Computed values

When WNb (Cmmm) (on the lattice of WMo) is calculated with DFT (PBE), the density of states within about 0.2 eV of the Fermi energy is 0.571 states/eV per atom, the mean Fermi velocity ⟨vF⟩ is 8.102 10⁵ m/s, the modulus of rigidity (Hill average) is 102.3 GPa, the E_Hill is 275.2 GPa, the isotropic Poisson ratio (VRH) is 0.344 and the vL (polycrystal) is 5.470 km/s.
We ran DFT (r2SCAN) on Ga2Ta3 (#127) and found that its density of states within about 0.2 eV of the Fermi energy is 0.292 states/eV per atom.
We ran DFT (PBE) on θ-aluminum(III) oxide (+1% uniaxial strain along [010]) (remark: without LO-TO splitting) and found that its ω_max(Γ) is 800 cm^-1. Experiment gives unstrained Al2O3 (corundum, R-3c) a highest zone-centre phonon of 751 cm⁻¹ (ceramic, Raman backscattering).
When CuPt-ordered GaInP2 is calculated with DFT (PBEsol), the elastic stiffness constant C33 is 149.2 GPa, the elastic stiffness constant C44 is 35.49 GPa, the isotropic Poisson ratio (VRH) is 0.270, the Vickers hardness (empirical model) is 6.028 GPa, the vL (polycrystal) is 5.301 km/s and the polycrystalline shear wave velocity is 2.976 km/s.
When O4SiSn (#65) is calculated with DFT (PBE), the atomic volume is 10.3 A^3/atom.
We ran PBEsol+D3 on zinc tin trioxide (#155) and found that its computed band-gap energy is 1.16 eV. In experiments on ZnSnO3 (R-3), the band gap is 3.7 eV (powder, optical absorption).
When K2Sn2O3 (I213) (+0.8% biaxial strain in the (111) plane) is calculated with DFT (PBEsol), the hole conductivity effective mass (directional harmonic mean) is 0.209 m0, the elastic strain energy is 0.289 meV atom⁻¹ and the mean in-plane stress σ∥ (positive = tensile) is 0.451 GPa.
We ran DFT (PBEsol) on Al2Cd2Li (#129) and found that its formation energy per atom is 0.09 eV atom⁻¹.
When Sr2HfZrO6 (P4/mmm) (at 4 GPa) is calculated with DFT (PBEsol), the atomic volume is 13.6 A^3/atom.
When CdO6Rb2SSe (#166) is calculated with DFT (PBEsol), the conduction-band effective mass is 0.64 m0.
We ran MACE-MPA-0 (machine-learned potential) on CoGeNi3Si3 (#6) (-2.4% biaxial strain in the (001) plane) and found that its elastic strain energy is 12.00 meV atom⁻¹ and its mean in-plane stress σ∥ (positive = tensile) is -6.664 GPa.
When Cd2Cr2O5 (#46) is calculated with DFT (r2SCAN), the maximum local spin moment is 2.920 Bohr magnetons.
We ran DFT (r2SCAN) on rock-salt lithium chloride (+1% uniaxial strain along [111]) (remark: doubtful; without LO-TO splitting) and found that its ω_max(Γ) is 207 cm^-1. In experiments on LiCl (Fm-3m), the highest zone-centre phonon is 201 cm⁻¹ (film, far-infrared transmission).
We ran DFT (PBEsol) on LaO6Sr2Ta (#25) (at 2 GPa) (remark: doubtful) and found that its hole conductivity effective mass (directional harmonic mean) is 2.826 m0.
We ran DFT (r2SCAN) on Al6PAs5 (Cm) and found that its formation energy per atom is -0.65 eV atom⁻¹.
We ran DFT (PBE) on rutile hafnium(IV) oxide (+3.6% biaxial strain in the (001) plane) and found that its computed minimum vertical band gap is 3.719 eV. As measured, unstrained HfO2 (phase not stated) has a smallest direct gap of 5.9 eV.
We ran DFT (PBE) on As2Ga2InP (#119) and found that its atomic volume is 25.0 A^3/atom.
We ran DFT (PBEsol) on BiO6Pb2V (#123) (at 2 GPa) (remark: not the ground state) and found that its computed band-gap energy is 0.00 eV.
When 2H-tungsten(IV) sulfide (#194) (+3% biaxial strain in the (0001) plane) is calculated with GFN1-xTB (tight binding), the lowest ω_opt(Γ) (< 0 if imaginary) is 22.23 cm^-1.
We ran DFT (r2SCAN) on CrTe2Ti (#164) (remark: doubtful: it includes the strain energy of another functional's geometry) and found that its formation energy per atom is -0.55 eV atom⁻¹.
When OPb3Sn (#221) is calculated with DFT (PBEsol), the formation energy per atom is -0.32 eV atom⁻¹.
When Mg2O6ScV (#9) is calculated with DFT (PBE), the atomic volume is 11.9 A^3/atom.
When Ga2S3 (R-3c) (+1.2% biaxial strain in the (0001) plane) is calculated with CHGNet 0.3.0 (machine-learned potential) (remark: without LO-TO splitting), the ω_max(Γ) is 334 cm^-1. When unstrained Ga2S3 (Cc) is measured, the highest zone-centre phonon is 407 cm⁻¹ (powder, Raman scattering).
We ran SevenNet-0 (machine-learned potential) on CaPbZr2O6 (Pmm2) and found that its formation energy per atom is -2.81 eV atom⁻¹.
When AgCLiO3 (#6) is calculated with HSE06@PBE, the computed band-gap energy is 3.00 eV.
When Cd2MgSSe2 (#164) (on the lattice of MgPb2SSe2) is calculated with PET-OMat-S (machine-learned potential) (remark: without LO-TO splitting), the ω_max(Γ) is 209 cm^-1.
When indium metal (#12) is calculated with DFT (PBE), the d_min(In–any atom) is 3.128 angstrom.
We ran DFT-LDA on Cu5Sn2Te7 (#5) (-3% uniaxial strain along [001], other dimensions held) and found that its density of states within about 0.4 eV of the Fermi energy is 0.257 states/eV per atom.
We ran PBE0 on aluminium nitride (#216) (+2.4% uniaxial strain along [111]) and found that its computed band-gap energy is 5.18 eV. In the lab, unstrained AlN (zincblende, F-43m) shows a band gap of 5.34 eV.
When Sr2ZrTiO6 (Amm2) is calculated with TPSS, the computed minimum vertical band gap is 3.240 eV.
When Cd2ClI3 (#166) (-0.8% biaxial strain in the (0001) plane) is calculated with vdW-DF-cx (remark: doubtful), the hole conductivity effective mass (directional harmonic mean) is 0.854 m0.
When C2NbTa (#187) is calculated with DFT-LDA, the density of states within about 0.2 eV of the Fermi energy is 0.454 states/eV per atom and the mean Fermi velocity ⟨vF⟩ is 5.882 10⁵ m/s.